First-principles data

In experiments on unstrained AlCo2Nb (Fm-3m), the ordered moment is 0.67 μB (for Co). r2SCAN gives tetragonal AlCo2Nb (P4/mmm) (in the NbRu2Al lattice) a density of states within about 0.2 eV of the Fermi level of 0.463 states/eV per atom, a mean Fermi velocity of 3.518 10⁵ m/s, a spin polarisation near the Fermi level of 57.21 % and a largest spin moment on one atom of 1.343 μB.

Experimentally, BAs (F-43m) has a band gap of 1.82 eV (zincblende). HSE06@PBE gives cubic BAs (F-43m) a calculated band gap of 1.84 eV.

GW (G0W0 from PBE) predicts that rhombohedral sodium azide (R-3m) has a calculated smallest direct gap of 7.753 eV.

Measurements on unstrained GaP (zincblende, F-43m) find a band gap of 2.27 eV (300 K). GLLB-SC predicts that cubic gallium monophosphide (in the AlP lattice) has a calculated band gap of 2.56 eV.

PBEsol predicts that cubic Ru3Hf (Pm-3m) has a volume of 14.8 Å³ per atom.

Experimentally, CdSe (α (hexagonal), P63mc) has a formation enthalpy of -136 kJ/mol (298 K). r2SCAN predicts that zinc-blende cadmium(II) selenide (F-43m) has a formation energy of -0.75 eV per atom.

PBEsol predicts that NbRuSi2 (I-4m2) has a formation energy of -0.35 eV per atom.

PBE predicts that trigonal AlBP2 (P3m1) ((11-20) in-plane biaxial strain of +1%, no out-of-plane cell relaxation) has a hole mass (harmonic mean over directions) of 0.407 m_e, an energy relative to the unstrained cell of 2.727 meV/atom and a mean in-plane stress, positive in tension of 2.714 GPa.